1. K2TiNbO6 (P4mm): r²SCAN spin polarisation near the Fermi level -64.13 %, largest spin moment on one atom 0.350 μB
2. Ir5CoAl4, film with its surfaces parallel to the (110) planes, film thickness ~8 Å: HSE06 (remark: doubtful: the cells may be in different spin or electronic states, so their differences needn't come from the stated change) spin polarisation near the Fermi level 16.78 %
3. CuSbF6 (R-3), neutral Sb-on-Cu antisite, 32-atom simulation cell: EV93 (remark: doubtful) spin polarisation near the Fermi level -6.34 %
4. SmN (Fm-3m): r²SCAN spin polarisation near the Fermi level 99.90 %, largest spin moment on one atom 5.020 μB; vs experiment: ordered moment = 0.035 μB (for Sm)
5. Zr2CrN3 (Immm), (010) surface, slab thickness = 9.0 Å: r²SCAN (remark: doubtful) spin polarisation near the Fermi level -10.51 %
6. MnAu2Ag6 (C2/m): LDA (remark: doubtful) spin polarisation near the Fermi level -22.17 %
7. Pd2NiAu (P4/mmm), Hg substituting for Au, site fraction 1/8: AM05 (remark: doubtful: the average over energy may be far from the value at the Fermi level itself, and can even change the other way) spin polarisation near the Fermi level -50.50 %
8. NiCu (P6_3/mmc), neutral Cu-on-Ni antisite, 36-atom simulation cell: r²SCAN+rVV10 spin polarisation near the Fermi level -40.86 %, largest spin moment on one atom 0.352 μB
9. Fr2CuF6 (Fm-3m), neutral H interstitial, 36-atom simulation cell: r²SCAN (remark: doubtful) spin polarisation near the Fermi level 99.04 %, net spin moment of the cell 5 μB
10. Sc3MnS6 (R3), Hf substituting for Sc (site 1 of 3), 1 in 9: HSE06 spin polarisation near the Fermi level 97.18 %, net spin moment of the cell 13 μB, largest spin moment on one atom 4.465 μB
11. CaCo3V4O12 (Im-3), neutral vanadium-site vacancy, 40-atom simulation cell: AM05 (remark: doubtful: the cells may be in different spin or electronic states, so their differences needn't come from the stated change) spin polarisation near the Fermi level -75.78 %, net spin moment of the cell 15.42 μB, largest spin moment on one atom 2.439 μB
12. Mn2ZnC (P6_3/mmc), (10-10) surface, slab thickness = 7.3 Å: r²SCAN (remark: doubtful) spin polarisation near the Fermi level -15.14 %
13. Sr2CoMoO6 (I4/m): r²SCAN (remark: doubtful: two programs disagree under PBEsol) spin polarisation near the Fermi level -97.14 %
14. ScCu2O4 (C2/c), Mg substituting for Sc, site fraction 1/4: r²SCAN+D3(BJ)-ATM spin polarisation near the Fermi level 61.85 %, net spin moment of the cell 2.97 μB, largest spin moment on one atom 0.523 μB
15. CrPd9Au2 (P4/mmm), In substituting for Au, 1 in 4: PBEsol (remark: not the ground state) spin polarisation near the Fermi level 19.85 %, largest spin moment on one atom 2.691 μB
16. CrAl8 (I4/mmm), (001) surface, slab thickness = 7.8 Å: r²SCAN (remark: doubtful) spin polarisation near the Fermi level 4.82 %
17. Sc4TiIn5 (P4/mmm), (110) surface, slab thickness = 8.8 Å: r²SCAN spin polarisation near the Fermi level -40.63 %
18. MgMnAu2 (Fm-3m), (110) surface, slab thickness = 9.0 Å: HSE06 spin polarisation near the Fermi level -9.42 %, largest spin moment on one atom 4.628 μB
19. Mn3TeO8 (C2/m): r²SCAN+rVV10 (remark: not the ground state) spin polarisation near the Fermi level 96.94 %
20. NdScGe (I4/mmm): PBEsol spin polarisation near the Fermi level 82.67 %, largest spin moment on one atom 3.436 μB
21. cubic Laves phase YbFe2, neutral Yb-site vacancy, 24-atom simulation cell: MGGAC (remark: 4f moments left out) spin polarisation near the Fermi level -73.28 %, net spin moment of the cell 40.21 μB, largest spin moment on one atom 2.770 μB
22. TbTl3 (Pm-3m), (111) surface, slab thickness = 5.4 Å: PBEsol (remark: not the ground state) spin polarisation near the Fermi level -72.36 %, largest spin moment on one atom 5.696 μB
23. MnAl2Ge, film with its surfaces parallel to the (001) planes, thickness: approx. 8 Å, indexing: ordered cell: HSE06 (remark: doubtful) spin polarisation near the Fermi level 7.47 %
24. cubic perovskite BaNbO3, Mo substituting for Nb, site fraction 1/8: PBEsol (remark: doubtful) spin polarisation near the Fermi level -8.94 %, net spin moment of the cell 0.765 μB